delta-WN (space group P-6m2), -0.5% uniaxial strain along [1-100] by GGA-PBEsol => lowest q = 0 optical phonon frequency ν$_{opt}$ (minus sign if imaginary) 481.0 1/cm
WMoO$_{6}$ (space group P4/nmm), -0.5% biaxial strain parallel to (110) by GGA-PBEsol => average volume per atom 13.8 Å^3/atom
CoNi (space group P4/mmm), -0.75% biaxial strain parallel to (001) by DFT-LDA => net spin moment 1.09 μB per atom; vs expt.: unstrained CoNi (Fm-3m): saturation moment per atom 1.2 μB (extrapolated to 0 K and infinite field, magnetic induction)
LiHTa$_{2}$O$_{6}$ (space group R3) by GGA-PBEsol => computed electronic band gap 3.50 eV
Ta$_{4}$Ni$_{2}$B (space group Fd$\bar{3}$m) by GGA-PBE => average volume per atom 14.6 Å^3/atom
MgS (space group P6$_{3}$mc), external pressure of 3 GPa by GGA-PBEsol => unit cell dimension a 3.941 Å, unit cell dimension c 25.59 Å, density 2.175 g/cm³, average nearest-neighbor distance 2.408 Å, d$_{min}$(Mg–first shell) 2.404 Å, maximum distance from Mg to its first-shell neighbors 2.412 Å; vs expt.: MgS (Fm-3m) at ambient pressure: density 2.7 g/cm³
NbHf3O8 (space group P2/m) by GGA-PBE => average volume per atom 12.6 Å^3/atom
In$_{3}$AlN$_{4}$ (space group R3m) by r²SCAN+D3(BJ) => average volume per atom 14.2 Å^3/atom
InGaTe$_{2}$ (space group P$\bar{6}$m2) by PBEsol+D3(BJ)-ATM => average volume per atom 30.6 Å^3/atom
cubic BaTiO$_{3}$ by r2SCAN meta-GGA => computed lowest direct bandgap 2.278 eV; vs expt.: band gap 3.41 eV (thermal gap from high-temperature equilibrium conductivity (above 600 C), conductivity minimum vs PO2)
Pd$_{5}$TlAs (space group P4/mmm) by GGA-PBE => N(E) within ~0.2 eV of E$_{F}$ 0.161 states/eV per atom
LiGaAsCl (space group I2$_{1}$2$_{1}$2$_{1}$), -1% biaxial strain parallel to (010) by GGA-PBE => unit cell dimension a 5.901 Å, cell length b 6.063 Å, unit cell dimension c 10.43 Å, density 3.331 g/cm³, average nearest-neighbor distance 2.420 Å, d$_{min}$(Ga–first shell) 2.390 Å
CdZnW$_{2}$O$_{8}$ (space group P2), uniaxial [001] strain of +1.6% by GGA-PBE => energy relative to the unstrained structure 1.535 meV/atom, uniaxial stress (+ tensile, − compressive) 2.492 GPa
SnSeTe (space group P3m1) by optB88-vdW => N(E) within ~0.2 eV of E$_{F}$ 0.597 states/eV per atom, average band velocity magnitude at E$_{F}$ 6.537 10⁵ m/s
Mg4As2Se (space group P-6m2) by GGA-PBEsol => E$_{f}$ -0.58 eV/atom
MoAl$_{2}$ (space group P4/mmm), +1.5% biaxial strain parallel to (001) by GGA-PBEsol => average volume per atom 19.1 Å^3/atom
Rb2FBr (space group P4/mbm) by r2SCAN meta-GGA => computed electronic band gap 4.40 eV
C15 MgCu$_{2}$, -1.5% biaxial strain parallel to (111) by GGA-PBE => N(E) within ~0.2 eV of E$_{F}$ 0.407 states/eV per atom
PbZnSSe (space group R3m) by GGA-PBE => average volume per atom 29.3 Å^3/atom
In$_{5}$P$_{3}$As$_{2}$ (space group I$\bar{4}$m2) by GGA-PBEsol => c$_{33}$ 87.42 GPa, c$_{44}$ 39.39 GPa, Poisson's ratio (Hill) 0.293, Vickers hardness (empirical model) 4.486 GPa, polycrystalline longitudinal elastic wave velocity v$_{l}$ 4.447 km s⁻¹, isotropic aggregate V$_{S}$ 2.408 km s⁻¹
rock-salt NaBr, +4.5% biaxial strain parallel to (001) by GGA-PBEsol => energy relative to the unstrained structure 13.83 meV/atom, average in-plane normal stress (+ tensile, − compressive) 1.665 GPa
MgCdZn2O4 (space group P3m1), -1% biaxial strain in the (0001) plane by GGA-PBE => orientationally averaged effective hole mass (harmonic average) 0.502 mₑ, energy relative to the unstrained structure 1.640 meV/atom, average in-plane normal stress (+ tensile, − compressive) -1.819 GPa
KNa$_{2}$PS$_{4}$ (space group I$\bar{4}$2m) by DFT-LDA => c$_{44}$ 9.13 GPa
RhCo (space group R$\bar{3}$m) by r2SCAN meta-GGA => N(E) within ~0.4 eV of E$_{F}$ 1.003 states/eV per atom, spin polarization around the Fermi energy -53.93 %, maximum local spin moment 2.121 μB
TiMoCN (space group R3m) by PET-MAD-S 1.6 (machine-learned potential) => bulk modulus B 277 GPa
Sr$_{2}$FeCuO$_{6}$ (space group Fm$\bar{3}$m), uniaxial [111] strain of +1.2% by GGA-PBEsol (remark: doubtful) => uniaxial stress (+ tensile, − compressive) 2.624 GPa
Ge3Si (space group P3m1), -1.5% biaxial strain in the (0001) plane by B3PW91 => computed electronic band gap 1.27 eV
NbMo (space group I4$_{1}$/amd) by DFT-LDA => density 9.822 g/cm³, average nearest-neighbor distance 2.747 Å, unit cell dimension a 6.346 Å, unit cell dimension c 6.342 Å
ErNi4Ag (space group F-43m) by GGA-PBEsol (remark: doubtful: the run may have ended in a false, metastable or unconverged electronic or spin state) => N(E) within ~0.2 eV of E$_{F}$ 3.405 states/eV per atom, spin polarization around the Fermi energy -78.95 %, maximum local spin moment 2.604 μB
K$_{2}$FeTe$_{2}$O$_{6}$ (space group C2/m) by r2SCAN meta-GGA => maximum local spin moment 3.650 μB
brookite TiO$_{2}$ (space group Pbca), ε$_{biax}$ = +1.6% in the (010) plane, all other strains zero by GGA-PBEsol => computed lowest direct bandgap 2.314 eV; vs expt.: unstrained TiO2 (brookite, Pbca): band gap 3.2 eV
MoGe2 (space group Pnma) by GGA-PBEsol => average volume per atom 15.5 Å^3/atom; vs expt.: volume 15.65 Å³/atom (diffraction)